Simulation summary

AgFeZr2F11 [C2/m] by r²SCAN => magnetization M 0.27 μ_B/atom
YGaS2H2 [Pmm2] by GGA-PBEsol => volume per atom 13.7 A^3/atom
CoAg [P-6m2, no. 187] by PW91 => magnetization M 0.83 μ_B/atom
Al3P2As [P3m1] by PBE+D3(BJ) => calculated energy band gap 1.37 eV
Co4NbTi [F-43m, no. 216], +3.6% biaxial strain in the (111) plane, other dimensions held by DFT-LDA => density of states N(E) averaged over approximately EF ± 0.2 eV 1.676 states/eV per atom, spin polarisation of the electronic states near the Fermi level -2.34 %, highest spin moment of any atom 0.169 Bohr magnetons
TaTiGaO6 [P42nm, no. 102] by GGA-PBE => directional harmonic mean hole mass ⟨1/mh*⟩⁻¹ 1.904 mₑ
AgNb [P4/nmm, no. 129], -1% biaxial strain in the (001) plane by r²SCAN => density of states N(E) averaged over approximately EF ± 0.2 eV 0.746 states/eV per atom, average band velocity magnitude at EF 4.255 10⁵ m/s, strain energy 2.499 meV atom⁻¹, mean biaxial stress (tension positive) -2.325 GPa
RuSrSe3 [Imma, no. 74] by PBE+rVV10L => density of states N(E) averaged over approximately EF ± 0.2 eV 0.870 states/eV per atom
A-type Y2O3 [P-3m1] by LDA+U => volume per atom 12.9 A^3/atom [measured: Y2O3 (Ia-3): volume = 15.07 Å³/atom (298 K, diffraction)]
SnO2 [P6222, no. 180] by DFT-LDA => calculated minimum direct band gap 1.965 eV [measured: SnO2 (P42/mnm): band gap = 3.6 eV (300 K, optical)]
NbTa3ZrHfC6 [Cm, no. 8], +2.25% uniaxial strain along [001], other dimensions held by optB88-vdW => density of states N(E) averaged over approximately EF ± 0.4 eV 0.308 states/eV per atom
Pt2AgNi [R-3m, no. 166] by MACE-MPA-0 (machine-learned potential) => volume per atom 15.0 A^3/atom
Fe4Mn3LuO12 [Immm, no. 71] by PBE+U => magnetization M 0.20 μ_B/atom
InGa5Al2Se8 [P3m1] by DFT-LDA (remark: doubtful: it includes the strain energy of another functional's geometry) => formation energy per atom -0.56 eV atom⁻¹
In7Pt2Gd [I4/mmm, no. 139] by PBE+U => lattice parameter along the a axis 4.656 Å, unit cell dimension c 21.86 Å
CdSiP2 [I-42d, no. 122] by GGA-PBE => directional harmonic mean hole mass ⟨1/mh*⟩⁻¹ 0.257 mₑ [measured: hole mass = 0.7 m_e (chalcopyrite)]